According to r²SCAN, orthorhombic DyIrGe (Pnma, orthorhombic) has a density of 12.76 g/cm³, an energy above competing phases of -34 meV/atom and a states at Fermi level of 0.32 per eV per atom.

At the r²SCAN level, monoclinic LaBiO4 (C2/c, monoclinic) shows a shear modulus of 53 GPa and a Young's modulus of 138 GPa.

At the HSE level, Hf2N2S (Immm) shows a lattice thermal conductivity along a at 300 K by the Boltzmann equation in HSE06 of 20.23 W/(m K), a lattice thermal conductivity along b at 300 K by the Boltzmann equation in HSE06 of 18.65 W/(m K), a lattice thermal conductivity along c at 300 K by the Boltzmann equation in HSE06 of 8.45 W/(m K), a free path beyond which half of the heat is carried at 300 K by the Boltzmann equation in HSE06 of 72.7 nm, a mean lattice thermal conductivity with one isotope of each element at 300 K by the Boltzmann equation in HSE06 of 15.89 W/(m K) and a share of the heat-carrying phonons' scattering that is by four-phonon collisions at 300 K by the Boltzmann equation in HSE06 of 10.9 %.

At the r²SCAN+rVV10 level, the (100) surface of PbAl2Te4 (P4/nbm) shows an ionization potential of 5.91 eV.

According to r²SCAN, rhombohedral NbW2C2 (R-3m, rhombohedral) has a shear modulus of 156 GPa and a Young's modulus of 404 GPa.

At the r²SCAN level, rhombohedral TiNbC2 (R-3m, rhombohedral) shows a logarithmic mean energy of the phonons that couple in r2SCAN of 36.4 meV, a London penetration depth without defects in r2SCAN of 42 nm, a coherence length without defects in r2SCAN of 120 nm, a spread of the superconducting gap over the Fermi surface in r2SCAN of 37 % and a product of λ and the phonons' mean square energy in r2SCAN of 1313 meV².

At the r²SCAN level, orthorhombic K2SiN2 (Ibam, orthorhombic) shows a shear modulus of 21 GPa and a Young's modulus of 56 GPa.

According to r²SCAN, La2SnO2 (I4/mmm) has a contrast of the reflectance between polarisations at 633 nm of 14 points, a mean ε2 of the transitions between bands from 800 to 2500 nm of 1.0, a mean absorption of a small sphere in water from 700 to 1350 nm of 27.2 μm² per μm³ and a mean absorption of a small sphere in water from 400 to 700 nm of 6.2 μm² per μm³.

According to r²SCAN, the rhombohedral KYTe2(10-11) surface (R-3m, rhombohedral) has a surface energy of 0.44 J/m².

According to r²SCAN+rVV10, orthorhombic Mg2GaSbN4 (Pmn2_1, orthorhombic) has an energy of formation of -0.61 eV per atom.

According to r²SCAN, orthorhombic V3GaN (Cmcm, orthorhombic) has a density of 6.63 g/cm³, an energy above competing phases of 5 meV/atom, a cohesive energy of 5.09 eV/atom and a states at Fermi level of 0.49 per eV per atom.

At the r²SCAN level, rhombohedral Sc3Te4 (R3m, rhombohedral) shows a width of the hyperbolic range of photon energy of 0.24 eV, a chroma C* of 5, a lightness L* of 68, a redness a* of -4, a yellowness b* of -2 and a least plasma energy over polarisations of 0.20 eV.

At the r²SCAN level, ZnIn2SnSb4 (I-42m) (remark: without scattering by electrons) shows a lattice thermal conductivity along a at 300 K by the Boltzmann equation in r2SCAN of 11.59 W/(m K), a lattice thermal conductivity along b at 300 K by the Boltzmann equation in r2SCAN of 11.59 W/(m K), a lattice thermal conductivity along c at 300 K by the Boltzmann equation in r2SCAN of 11.57 W/(m K), a mean lattice thermal conductivity with one isotope of each element at 300 K by the Boltzmann equation in r2SCAN of 11.71 W/(m K) and a lattice thermal conductivity in its best direction at 300 K by the Boltzmann equation in r2SCAN of 11.59 W/(m K).

According to AMSET without the carriers' screening of phonons (r²SCAN's bands fitted to HSE06's, with spin-orbit coupling), cubic ordered Ge0.125Si0.875 (P-43m, cubic) has a Seebeck coefficient with 10¹⁹ holes per cm³ at 600 K by AMSET of 430 μV/K, a rate at which polar phonons scatter holes in the pure crystal at 600 K of 0 per ps and a share of polar phonons in the pure crystal's scattering of holes at 600 K of 0.00 %.

At the r²SCAN level, orthorhombic La5As4S (Immm, orthorhombic) shows a density of 5.89 g/cm³, an energy above competing phases of 4 meV/atom, a cohesive energy of 5.39 eV/atom and a states at Fermi level of 0.24 per eV per atom.

At the r²SCAN level, orthorhombic Ta4GeC2 (Cmcm, orthorhombic) shows a width of the hyperbolic range of photon energy of 0.00 eV, a chroma C* of 5, a lightness L* of 79, a redness a* of -1, a yellowness b* of 5 and a least plasma energy over polarisations of 2.93 eV.

According to r²SCAN+U, orthorhombic Cd(VO)2(PO4)2 (Fdd2, orthorhombic) has a density of 4.41 g/cm³ and an energy above competing phases of -12 meV/atom.

According to r²SCAN+rVV10, Ni3Sn-type Ti3In has a largest atomic moment of 0.82 μB, a magnetisation of 0.00 T, a size of the spin polarisation at Fermi level of 0.00 % and a lead of parallel spins over the best other order of -26 meV per magnetic atom.

At the HSE level, cubic La3Al5O12 (Ia-3d, cubic) shows a volume of 11.9 Å³ per atom.

At the HSE level, triclinic Bi4Ta2O11 (P-1, triclinic) shows a computed least direct gap of 4.08 eV and a computed band gap with spin-orbit coupling of 3.65 eV.

According to r²SCAN+U, AlMoO3 (P21/m) has a largest atomic moment of 1.72 μB, a magnetisation of 0.00 T and a lead of parallel spins over the best other order of -78 meV per magnetic atom.

At the Meep, on r²SCAN+rVV10 with the gap of HSE06 level, trigonal GeSb4S7 (P-3m1, trigonal) (gap: HSE06, wavelength: 193, period: 100, width: 30, height: 150) shows a wire-grid extinction ratio at 193 nm of 11.4 dB and a wire-grid transmittance at 193 nm of 25 %.

At the r²SCAN+U level, orthorhombic Cr2SnTeO8 (Cmmm, orthorhombic) shows a bulk modulus of 215 GPa.

According to r²SCAN, orthorhombic Na2Ba3Pd (Cmmm, orthorhombic) has an energy of formation of -0.23 eV per atom.

According to r²SCAN, harmonic, hexagonal Ti3PtC2 (P6_3/mmc, hexagonal) (element: Pt, at: M) has a root-mean-square displacement of Pt along one axis at 0 K by r2SCAN of 0.0356 Å and a root-mean-square displacement of Pt along one axis at 298 K by r2SCAN of 0.094 Å.

At the HSE06, on the structure from r²SCAN+U, of the electrons alone, at long wavelengths level, trigonal gadolinium titanium tantalate (GdTiTaO6) (P312, trigonal) shows a birefringence of 0.221 and a refractive index of 2.081.

According to r²SCAN, cubic SrCd (Pm-3m, cubic) has a resistivity at 300 K of 19.8 μΩ cm.

According to optB86b-vdW, 1T-TiSe2 (P-3m1) has a volume of 21.5 Å³ per atom. Measurements on it find a volume of 21.60 Å³/atom (diffraction).

According to GGA-PBEsol, Cu3In (P63/mmc) (wavelength: 633, thickness: 10) has a yellowness b* of 1, a chroma C* of 27, a share of sunlight that a flat surface absorbs of 22 %, a transmittance of daylight through a film 10 nm thick of 54 %, a width of the hyperbolic range of photon energy of 0.00 eV and a contrast of the reflectance between polarisations at 633 nm of 7 points.

At the r²SCAN level, hexagonal KPd2Pb (P6_3/mmc, hexagonal) shows a density of 6.83 g/cm³, an energy above competing phases of 41 meV/atom, a cohesive energy of 3.21 eV/atom and a states at Fermi level of 0.38 per eV per atom.

At the HSE level, pyrite-type magnesium ditelluride shows a computed least direct gap of 1.83 eV.

According to HSE, monoclinic Tb2SnSe4 (P2/m, monoclinic) has a static permittivity of 42.7.